Pb3Sn2SeTe4 (I4mm, No. 107) by r2SCAN+rVV10 => calculated min. direct gap 0.289 eV
Pb3Zn2Te5 (I-4m2, No. 119) by PBE0 => calculated min. direct gap 1.756 eV
ordered Mg0.5Zn0.5Se (R3m, No. 160), -1.5% biaxial strain parallel to (0001) by SOGGA11-X => calculated min. direct gap 4.651 eV
BeO (F-43m), at 8 GPa by r2SCAN+D3(BJ) => calculated min. direct gap 8.776 eV; vs measured: BeO (P63mc) at ambient pressure: band gap = 10.6 eV
Ba2AuBi (Fm-3m) by DFT (LDA) => calculated min. direct gap 0.752 eV
Ba2Al2O5 (C2/m, No. 12) by DFT (r2SCAN) => calculated min. direct gap 4.694 eV
sinoite (disilicon dinitride oxide), -0.5% [001] uniaxial strain by rev-vdW-DF2 => calculated min. direct gap 4.963 eV
LaYO3 (P21/m) by DFT (r2SCAN) => calculated min. direct gap 3.247 eV
tetragonal germanium dioxide, -0.8% [001] uniaxial strain by revPBE0 => calculated min. direct gap 4.572 eV; vs measured: unstrained GeO2 (rutile, P42/mnm): band gap = 4.68 eV (10 K, optical absorption)
LaYCN2O2 (P3m1, No. 156), under an applied pressure of 20 GPa by DFT (PBEsol) => calculated min. direct gap 4.066 eV
NaAg4I5 (I4/mmm, No. 139) by DSH+SOC => calculated min. direct gap 3.475 eV
Si6GeC5 (P31m, No. 157), strained +3% in shear between [1-100] and [0001] by rMGGAC (remark: doubtful: the run may have ended in a false, metastable or unconverged electronic or spin state) => calculated min. direct gap 2.035 eV
KBrCl2 (P6_3/mmc, No. 194), lattice fixed to that of RbBrCl2 by HISS => calculated min. direct gap 4.393 eV
KNa2CuO2 (I4mm, No. 107) by LDA+U => calculated min. direct gap 2.263 eV
Ga2STe2 (Imm2) by HISS => calculated min. direct gap 2.890 eV
Ba3HfZrTiO9 (P3m1, No. 156), +2% biaxial strain parallel to (0001) by hybrid DFT (HSE06) => calculated min. direct gap 4.096 eV, strain energy E_s 11.79 meV/atom, ⟨σ_∥⟩ (tension positive) 6.634 GPa
BaRaCaTeO6 (F-43m, No. 216) by hybrid DFT (HSE06) => calculated min. direct gap 4.997 eV
Li2CdSnS4 (I-42m) by PBEsol+D3(BJ) => calculated min. direct gap 1.899 eV; vs measured: Li2CdSnS4 (orthorhombic, Pmn21): band gap = 3.26 eV
Ti2Ge5C7 (R3m, No. 160), (0001) biaxial strain, ε_∥ = +2.4%, ε_⊥ = 0 by hybrid DFT (HSE06) => calculated min. direct gap 2.409 eV
Cs2PtH4 (I4/mmm) by DD-PBE0 => calculated min. direct gap 5.103 eV
NaInSe2 (P-3m1, No. 164) by DD-PBE0 => calculated min. direct gap 1.939 eV
Li4HF3 (Pm-3m, No. 221), strained +2.25% in shear between [110] and [001] by PBEsol+D3(BJ) => calculated min. direct gap 6.885 eV
IO2F (iodyl fluoride) (Cc, No. 9), +1% biaxial strain parallel to (010) by QSGW => calculated min. direct gap 5.067 eV
SrGaScS4 (P4/nbm) by DFT (r2SCAN) => calculated min. direct gap 3.071 eV
Cs2Y2S3Te (P3m1) by hybrid DFT (HSE06) => calculated min. direct gap 2.479 eV
HgZnSeS (Cc), -1.2% uniaxial strain along [010] by TASK => calculated min. direct gap 1.443 eV
CsRb2NbSe3Te (Cm, No. 8) by HISS => calculated min. direct gap 2.930 eV
SrInGeH (P3m1, No. 156) by HISS => calculated min. direct gap 1.495 eV, orientationally averaged effective hole mass (harmonic average) 0.163 m₀, shear modulus (VRH average) 35.34 GPa, Hill-averaged Young's modulus 84.51 GPa, elastic constant C11 125.5 GPa, elastic constant C12 36.33 GPa
Sc4S4TeSe (Imm2, No. 44) by r2SCAN+D3(BJ) => calculated min. direct gap 2.037 eV
BaCaLi2P2 (P-3m1, No. 164) by HISS => calculated min. direct gap 2.011 eV, orientationally averaged effective hole mass (harmonic average) 0.281 m₀
Mg2SiO4 (P-3m1), +1% biaxial strain in the (0001) plane by DFT (PBEsol) => calculated min. direct gap 4.597 eV; vs measured: unstrained Mg2SiO4 (forsterite, Pnma): band gap = 8.7 eV (300 K, normal-incidence specular reflectance)
Hf2SnS5Se (P3m1, No. 156) by HSE06+D3(BJ) => calculated min. direct gap 2.253 eV